Computed values

Compound & Space group & System & Functional & Remark & Result & expt. \\
\hline
TiMoN & I4$_1$md & - & SevenNet-l3i5 (machine-learned potential) & - & V/N 12.2 Å3/atom & - \\
NaCd$_2$ & Fd$\bar{3}$m & - & GGA-PBE & - & V/N 25.7 Å3/atom & - \\
Mo2SSe3 & P-6m2 & -0.5% biaxial strain in the (0001) plane & MACE-MPA-0+D3(BJ) (machine-learned potential) & - & energy difference ΔE with respect to the unstrained lattice 0.761 meV/atom; direction-averaged in-plane stress σ$_{ip}$ (positive for tension) -1.260 GPa & - \\
Ba$_2$PVO$_6$ & P4/mmm & - & r2SCAN meta-GGA & - & DOS within ~0.2 eV of E$_F$ 0.224 states/eV per atom; electron spin polarization in an energy window around E$_F$ 78.94 %; maximum local spin moment 1.391 μ_B & - \\
BO2N & - & sheet, +0.5% uniaxial strain in its plane, at right angles to a shortest lattice vector & PBE0@PBE & - & calculated minimum direct band gap 3.213 eV & - \\
α-quartz SiO2 & P3221 & - & PBE+D3 & - & calculated minimum direct band gap 6.056 eV & SiO2 (P42/mnm): optical gap = 8.75 eV (single crystal, 290 K, optical absorption threshold) \\
K$_2$VNbO$_6$ & Fm$\bar{3}$m & - & DFT-LDA & doubtful & CBM effective mass 0.37 m₀ & - \\
AgNbN$_2$ & R$\bar{3}$m & - & r2SCAN meta-GGA & - & D$_{calc}$ 7.544 g/cc; average nearest-neighbor distance 2.230 angstrom; length of lattice vector a 3.135 angstrom; lattice parameter c 17.75 angstrom; average of the 6 shortest interatomic distances from the Ag site 2.620 angstrom & - \\
ZnHgSSe & R3m & - & HSE06@PBE & - & calculated minimum direct band gap 1.209 eV & - \\
TaNbC2 & P-6m2 & - & r2SCAN meta-GGA & - & V/N 11.2 Å3/atom & - \\
Si$_5$Ge$_3$Sn$_2$ & R3m & - & GGA-PBEsol & - & length of lattice vector a 3.997 angstrom; lattice parameter c 50.28 angstrom; D$_{calc}$ 4.266 g/cc; average nearest-neighbor distance 2.437 angstrom; minimum first-shell distance around Ge 2.396 angstrom; distance from Ge to its farthest first-shell neighbor 2.633 angstrom & - \\
α-LiH$_2$N & - & (110) biaxial strain, ε = -4.5% & r²SCAN+D4 & - & lowest zone-centre optic mode frequency (negative when imaginary) 70.81 cm⁻¹; mean electronic dielectric constant ε$_∞$ 2.675; zero-frequency electronic refractive index (directional average) 1.635 & - \\
Li$_2$BiNbSe$_6$ & P4/m & at 0.5 GPa & GGA-PBEsol & - & DOS within ~0.2 eV of E$_F$ 0.353 states/eV per atom & - \\
Bi$_2$RuAlO$_6$ & P4/mmm & at 8 GPa & r2SCAN meta-GGA & - & DOS within ~0.2 eV of E$_F$ 0.202 states/eV per atom; electron spin polarization in an energy window around E$_F$ -63.15 %; maximum local spin moment 0.689 μ_B & - \\
Ca$_2$FeTaO$_6$ & P4/mmm & - & GGA-PBE & - & maximum local spin moment 3.054 μ_B & - \\
Y4Al4Ge3Si & Amm2 & +2% biaxial strain in the (001) plane & GGA-PBE & - & DOS within ~0.4 eV of E$_F$ 0.315 states/eV per atom & - \\
AuCuSn2 & P-31m & - & PET-OMat-S (machine-learned potential) & without LO-TO splitting & maximum zone-center phonon frequency (no LO-TO splitting) 204 cm⁻¹ & - \\
Cs$_2$ClBr & P4/mmm & (001) biaxial strain, ε = -1.5% & PBEsol+D3(BJ) & - & directional harmonic mean hole mass ⟨1/m$_h$*⟩⁻¹ 0.928 m₀; energy difference ΔE with respect to the unstrained lattice 2.239 meV/atom; direction-averaged in-plane stress σ$_{ip}$ (positive for tension) -0.655 GPa & - \\
InAlPSb & R3m & (0001) biaxial strain, ε = +1.5% & GGA-PBE & - & length of lattice vector a 4.323 angstrom; lattice parameter c 21.13 angstrom; D$_{calc}$ 4.290 g/cc; average nearest-neighbor distance 2.599 angstrom; minimum first-shell distance around P 2.571 angstrom; distance from P to its farthest first-shell neighbor 2.579 angstrom & - \\
NaLaZr2O6 & P4/mmm & - & GGA-PBE & - & C$_{33}$ 315.6 GPa; C$_{44}$ 56.44 GPa; Poisson's ratio from the Hill-averaged bulk and shear moduli 0.293; isotropic aggregate V$_P$ 7.059 km/s; speed of sound (shear waves, polycrystal) 3.818 km/s; θ$_D$ from elastic constants 524.4 K & - \\
cubic BaZrO3 & Pm-3m & +1.6% biaxial strain in the (110) plane & TASK & - & calculated E$_g$ 4.17 eV & unstrained BaZrO3 (perovskite, Pm-3m): band gap = 5.0 eV (powder, optical spectroscopy) \\
WMoS2Te2 & P-6m2 & at 2 GPa & PBE+D3(BJ) & without LO-TO splitting & maximum zone-center phonon frequency (no LO-TO splitting) 410 cm⁻¹ & - \\
CO2 & C2/c & - & r2SCAN meta-GGA & - & D$_{calc}$ 3.173 g/cc; average nearest-neighbor distance 1.372 angstrom; length of lattice vector a 7.155 angstrom; lattice parameter b 3.884 angstrom; lattice parameter c 7.250 angstrom; angle between the a and c axes of the conventional cell 113.9 degrees & CO2 (solid, Pa-3): density = 1.565 g/cm³ (193 K) \\
ferroelectric orthorhombic hafnium oxide & - & - & GGA-PBEsol & - & calculated minimum direct band gap 4.557 eV & HfO2 (phase not stated): smallest direct gap = 5.9 eV \\
Ti2NbMoSi8 & Pmm2 & - & PET-OMat-S (machine-learned potential) & - & G$_{VRH}$ 67.20 GPa; isotropic Young's modulus in the Voigt–Reuss–Hill (VRH) scheme 174.4 GPa; Poisson's ratio from the Hill-averaged bulk and shear moduli 0.298; isotropic aggregate V$_P$ 6.928 km/s; speed of sound (shear waves, polycrystal) 3.716 km/s; θ$_D$ from elastic constants 506.9 K & - \\
Ba$_2$TiOF$_6$ & Cc & - & GGA-PBEsol & doubtful & CBM effective mass 5.95 m₀ & - \\
ilmenite CdTiO3 & R-3 & +1% biaxial strain in the (0001) plane & GGA-PBEsol & - & V/N 11.9 Å3/atom & unstrained CdTiO3 (R-3): volume = 11.85 Å³/atom (diffraction) \\
ScGaO$_3$ & R32 & (0001) biaxial strain, ε = +2% & GGA-PBE & - & V/N 11.3 Å3/atom & - \\
CdZnSe$_2$ & R3m & - & PET-MAD-S 1.6 (machine-learned potential) & - & lowest zone-centre optic mode frequency (negative when imaginary) 43.46 cm⁻¹ & - \\
In$_2$SeS & - & free-standing 2D crystal & PBE+D4 & - & directional harmonic mean hole mass ⟨1/m$_h$*⟩⁻¹ 4.913 m₀ & - \\
GeSi$_2$O$_6$ & C222 & under uniaxial strain of -1.5% in the [001] direction & DFT-LDA & - & calculated minimum direct band gap 4.716 eV & - \\
AlB5N6 & P-62m & - & revTPSS & doubtful & CBM effective mass 1.01 m₀ & - \\